Simulation summary

CaMg2N2 in P-3m1, -0.75% uniaxial strain along [0001] by hybrid DFT (HSE06) → calculated VBM–CBM gap 3.31 eV; vs experiment: unstrained CaMg2N2 (trigonal P-3m1): band gap = 3.2 eV (powder, 300 K, diffuse reflectance)
HfTiSe2Te2 in P2/m by r²SCAN+rVV10 → average volume per atom 26.7 Å³ per atom
KN₃ in #123, constrained to the RbN₃ lattice by DFT (r2SCAN) → nearest-neighbor distance averaged over all atoms 1.661 Å, ⟨dNN⟩ (K site, 8-fold coordination) 3.092 Å
Ta₂BaSe₆ in #162 by DFT (LDA) (remark: without LO-TO splitting) → ω_max(Γ) 234 1/cm
ordered AlP₀.₇₅As₀.₂₅ in #121 by DFT-PBEsol → electron effective mass m* 0.30 m_0
LaBa₃ in #25 by hybrid DFT (HSE06) (remark: doubtful) → mean carrier speed at the Fermi energy 2.219 10⁵ m/s
CsGeTeS₂ in #1 by DFT (r2SCAN) → average volume per atom 36.1 Å³ per atom
Mo₅Ta in #10 by DFT (r2SCAN) → DOS near EF (about ±0.2 eV) 0.474 states/eV per atom
ZnCoRe₂ in #99 by DFT (r2SCAN) → lowest ω_opt(Γ) (< 0 if imaginary) 135.4 1/cm
NbLi₃O₄ in #44 by DFT-PBEsol → average volume per atom 18.8 Å³ per atom; vs experiment: NbLi3O4 (C2/m): volume = 9.48 Å³/atom (300 K, diffraction)
PbSi₄O₉ in #5 by DFT-PBEsol (remark: doubtful) → harmonic average of the effective mass of holes over crystal directions 2.509 m_0
WMoTi₄C₄ in #6, biaxial ε∥ = -1.5%, (001) plane by DFT (r2SCAN) → DOS near EF (about ±0.2 eV) 0.240 states/eV per atom, E_strain 8.401 meV/atom, average of the two in-plane principal stresses (tension taken as positive) -8.075 GPa
PtScLiSi in #216, biaxial ε∥ = +1%, (001) plane by DFT-PBEsol → calculated VBM–CBM gap 1.23 eV
ilmenite-type NbLiO₃ in #148 by DFT (LDA) (remark: doubtful: it includes the strain energy of another functional's geometry) → ΔHf -2.87 eV per atom; vs experiment: NbLiO3 (rhombohedral, R3c): formation enthalpy = -1342 kJ/mol (powder, 298 K, oxide melt solution calorimetry with thermochemical cycle)
CdAu₂SiSeS₂Te in #8 by v2-sregTM → harmonic average of the effective mass of holes over crystal directions 0.413 m_0
ScSeF in C2/m by HSE06+D3(BJ) → calculated lowest direct bandgap 2.567 eV, harmonic average of the effective mass of holes over crystal directions 0.656 m_0, VRH shear modulus G 28.94 GPa, VRH Young's modulus 77.69 GPa, Poisson's ratio (Hill) 0.342